Computed values

* (0001) Li$_4$Sn$_3$O$_8$ surface in R$\bar{3}$m: DFT (r2SCAN) surface energy 0.62 J m-2
* B-type Dy$_2$O$_3$: hybrid DFT (HSE06) (remark: 4f levels left out) calculated lowest direct bandgap 5.78 eV, calculated E$_g$^SOC 5.56 eV [lab value: Dy2O3 (Ia-3): band gap 4.9 eV (optical edge), band gap 4.8 eV]
* CuInSiTe$_4$ in I$\bar{4}$: r²SCAN+rVV10 density 5.51 g cm⁻³, energy above the lowest-energy combination of other phases 18 meV per atom, crystal binding energy relative to isolated atoms 3.31 eV atom⁻¹
* ZnAlON in Pmc2$_1$: strained cells' levels (r²SCAN, without spin-orbit coupling) DP constant for holes 3.2 eV